formula & space group & case & functional & remark & result & measured \\
\hline
Nb2Ta3 & C2/m & on the lattice of Nb2Mo3 & HSE & - & density of electronic states g(E) within roughly 0.2 eV on either side of the Fermi level 0.992 states/eV per atom & - \\
orthorhombic CdSiPAs & #24 & - & r²SCAN & - & ρ$_{calc}$ 4.538 g/cm^3; average nearest-neighbor distance 2.367 Å; unit-cell edge length a 5.762 Å; lattice parameter b 5.844 Å; unit cell dimension c 10.71 Å; Cd-site bond length averaged over the 4 nearest neighbours 2.610 Å & - \\
tetragonal BaLaMnO$_4$ & #107 & - & GGA-PBEsol & - & bulk modulus B 127 GPa & - \\
TiPtRu2 & P4/mmm & on the lattice of TiPtNi2 & r²SCAN & - & calculated band gap 0.00 eV & - \\
orthorhombic CaAg$_2$GeS$_4$ & #23 & uniaxial strain ε = +1.5% along [100] & HSE & - & calculated band gap 1.22 eV & - \\
hexagonal CaPtP & #194 & - & rev-vdW-DF2 & - & formation energy -1.14 eV per atom & - \\
cubic Zr$_2$MoAu & #225 & - & HSE12s & without LO-TO splitting & ω$_{max}$(Γ) 194 cm⁻¹ & - \\
Co4Pt & I4/m & - & PBEsol+SOC & - & density of electronic states g(E) within roughly 0.4 eV on either side of the Fermi level 1.194 states/eV per atom; largest local magnetic moment (spin contribution) 1.686 μB; largest single-atom μ$_{orb}$ (magnitude) 0.077 μB & - \\
tetragonal TaPd & #129 & uniaxial strain ε = -0.8% along [100] & SCAN & - & calculated band gap 0.00 eV & - \\
monoclinic germanium & #12 & - & GFN1-xTB (tight binding) & - & cell volume per atom 25.2 Å3/atom & Ge (Fd-3m): volume 22.64 Å³/atom (298 K, diffraction) \\
trigonal LaGa$_2$Si$_2$ & #164 & - & HSE & - & lowest optical phonon frequency at Γ (imaginary shown as negative) 89.20 cm⁻¹ & - \\
tetragonal MgZnTe$_2$ & #115 & -2.25% biaxial strain parallel to (001), zero out-of-plane strain & DD-RSH-CAM & - & calculated band gap 3.20 eV & - \\
trigonal sodium chlorostannate & #162 & - & r2SCAN+D3(BJ)-ATM & - & formation energy -1.60 eV per atom & - \\
orthorhombic Zr$_3$MoW$_2$Si$_3$ & #38 & - & PET-OMat-S (machine-learned potential) & - & bulk modulus B 178 GPa & - \\
Ag2HgGeS3Te & Cm & - & SevenNet-0 (machine-learned potential) & - & G$_{VRH}$ 8.88 GPa; isotropic Young's modulus in the Voigt–Reuss–Hill (VRH) scheme 24.79 GPa; polycrystalline Poisson's ratio ν (Hill average) 0.396; longitudinal wave velocity of the polycrystalline aggregate 3.013 km s⁻¹; transverse sound velocity v$_t$ of the polycrystalline aggregate 1.250 km s⁻¹; Debye temperature Θ$_D$ from the average sound velocity 142.1 K & - \\
HgZn2SeTe2 & Imm2 & +1% uniaxial strain along [010] & BEEF-vdW & - & cell volume per atom 30.7 Å3/atom & - \\
In2O3 & Pbcn & +4.5% biaxial strain in the (001) plane & r²SCAN & - & cell volume per atom 13.0 Å3/atom & unstrained In2O3 (R-3c): volume 12.61 Å³/atom (diffraction) \\
KBrI2 & P63/mmc & - & TASK & doubtful & directional harmonic mean hole mass ⟨1/m$_h$*⟩⁻¹ 2.034 m0 & - \\
RbKCd2P2 & P-3m1 & - & BEEF-vdW & without LO-TO splitting & ω$_{max}$(Γ) 250 cm⁻¹ & - \\
hexagonal Ti$_4$ZnC$_2$P & #187 & - & MACE-MPA-0 (machine-learned potential) & - & elastic tensor component C$_{44}$ 97.36 GPa; polycrystalline Poisson's ratio ν (Hill average) 0.270; longitudinal wave velocity of the polycrystalline aggregate 7.555 km s⁻¹; transverse sound velocity v$_t$ of the polycrystalline aggregate 4.243 km s⁻¹; Debye temperature Θ$_D$ from the average sound velocity 596.2 K & - \\
Nb$_2$CSb MAX phase & #194 & - & MACE-MPA-0 (machine-learned potential) & - & bulk modulus B 195 GPa & - \\
monoclinic In$_3$GaP$_2$Sb$_2$ & #5 & +1% equibiaxial strain in (100) & LMBJ & - & calculated E$_g$ (direct) 0.754 eV & - \\
orthorhombic GaAlAs$_2$ & #25 & - & GGA-PBEsol & without LO-TO splitting & ω$_{max}$(Γ) 368 cm⁻¹ & - \\
monoclinic cadmium metastannate & #11 & uniaxial strain ε = -1.5% along [010] & r²SCAN & without LO-TO splitting & ω$_{max}$(Γ) 683 cm⁻¹ & - \\